Simulation summary

Within DFT-PBEsol, ordered Ga0.5Al0.5N (space group P4/mmm) (+2.4% (001) biaxial strain) is found to have an a-axis lattice constant of 2.996 Å, a lattice parameter c of 4.062 Å, a mass density of 5.678 g/cm^3, a mean nearest-neighbour (NN) spacing of 2.031 Å, a d_min(Ga–first shell) of 2.031 Å and a distance from Ga to its farthest first-shell neighbor of 2.119 Å.
When unstrained Li2Se (Fm-3m) is measured, the density is 2.91 g/cm³. When unstrained Li2Se (anti-fluorite, Fm-3m) is measured, a = 6.02 Å (298 K). antifluorite Li2Se (-2% (111) biaxial strain) was studied in DFT-PBEsol, where its a-axis lattice constant equals 5.886 Å, its mass density equals 3.026 g/cm^3, its mean nearest-neighbour (NN) spacing equals 2.537 Å, its d_min(Li–first shell) equals 2.537 Å, its distance from Li to its farthest first-shell neighbor equals 2.583 Å and its perpendicular strain ε_⊥ along the (111) normal equals 0.913 %.
ordered In0.25Ga0.25Al0.5N (space group I-4) was studied in DFT-PBEsol, where its a-axis lattice constant equals 4.564 Å, its lattice parameter c equals 9.055 Å, its mass density equals 5.186 g/cm^3 and its mean nearest-neighbour (NN) spacing equals 1.934 Å.
Experiment gives YPO4 (I41/amd) a = 6.894, c = 6.052 Å (tetragonal) and a density of 4.31 g/cm³. tetragonal YPO4 was studied in DFT-PBEsol, where its a-axis lattice constant equals 6.883 Å, its lattice parameter c equals 6.006 Å, its mass density equals 4.292 g/cm^3, its mean nearest-neighbour (NN) spacing equals 1.673 Å and its mean interatomic distance between yttrium and its 8 nearest neighbouring atoms equals 2.331 Å.
Experimentally, SrSe (Fm-3m) has a = 6.246 Å (rock salt) and a density of 4.544 g/cm³. B1 SrSe was studied in DFT-PBEsol, where its a-axis lattice constant equals 6.204 Å, its mass density equals 4.634 g/cm^3, its mean nearest-neighbour (NN) spacing equals 3.102 Å, its d_min(Se–first shell) equals 3.102 Å and its distance from Se to its farthest first-shell neighbor equals 3.102 Å.
Measurements on ScSe (Fm-3m) find a = 5.437 Å (diffraction). Within DFT-PBEsol, rock-salt ScSe (space group Fm-3m) is found to have an a-axis lattice constant of 5.401 Å, a mass density of 5.225 g/cm^3, a mean nearest-neighbour (NN) spacing of 2.700 Å and a mean interatomic distance between scandium and its 6 nearest neighbouring atoms of 2.700 Å.
AlBN2 (space group P-4m2) was studied in DFT-PBEsol, where its a-axis lattice constant equals 2.796 Å, its lattice parameter c equals 4.128 Å, its mass density equals 3.386 g/cm^3 and its mean nearest-neighbour (NN) spacing equals 1.693 Å.
PdPtGe (space group I-4m2) was studied in DFT-PBEsol, where its a-axis lattice constant equals 3.974 Å, its lattice parameter c equals 6.173 Å, its mass density equals 12.74 g/cm^3 and its mean nearest-neighbour (NN) spacing equals 2.516 Å.
Experiment gives unstrained ZnSe (cubic, F-43m) a = 5.671 Å. Experiment gives unstrained ZnSe (zincblende, F-43m) a density of 5.27 g/cm³. Within DFT-PBEsol, cubic ZnSe (-1% (111) biaxial strain) is found to have an a-axis lattice constant of 5.606 Å, a mass density of 5.444 g/cm^3, a mean nearest-neighbour (NN) spacing of 2.425 Å, a d_min(Se–first shell) of 2.425 Å, a distance from Se to its farthest first-shell neighbor of 2.434 Å and a perpendicular strain ε_⊥ along the (111) normal of 0.671 %.
When unstrained Ti2CGe (H-phase, hexagonal, P63/mmc) is measured, the density is 5.64 g/cm³ (X-ray). When unstrained Ti2CGe (P63/mmc) is measured, a = 3.078 Å (powder). Within DFT-PBEsol, Ti2CGe MAX phase (-0.75% strain applied along the [0001] axis) is found to have an a-axis lattice constant of 3.059 Å, a lattice parameter c of 12.79 Å, a mass density of 5.779 g/cm^3, a mean nearest-neighbour (NN) spacing of 2.255 Å, a d_min(Ti–first shell) of 2.104 Å and a distance from Ti to its farthest first-shell neighbor of 2.104 Å.
Measurements on LiIrGa2 (Fm-3m) find a = 6.004 Å (diffraction). full-Heusler LiIrGa2 was studied in DFT-PBEsol, where its a-axis lattice constant equals 6.016 Å, its mass density equals 10.33 g/cm^3, its mean nearest-neighbour (NN) spacing equals 2.605 Å, its d_min(Ga–first shell) equals 2.605 Å and its distance from Ga to its farthest first-shell neighbor equals 2.605 Å.
In experiments on LaNbO4 (C2/c), a = 7.358, b = 11.538, c = 5.213 Å (single crystal, single-crystal X-ray diffraction, on the paper's own axes). In experiments on LaNbO4 (monoclinic, C2/c) at ambient pressure, the density is 5.906 g/cm³ (powder, X-ray density, XRD unit cell). Within DFT-PBEsol, fergusonite LaNbO4 (space group C2/c) (at 4 GPa) is found to have an a-axis lattice constant of 7.162 Å, a unit-cell parameter b of 11.24 Å, a lattice parameter c of 5.105 Å, a mass density of 6.222 g/cm^3, a mean nearest-neighbour (NN) spacing of 1.969 Å and a d_min(La–first shell) of 2.401 Å.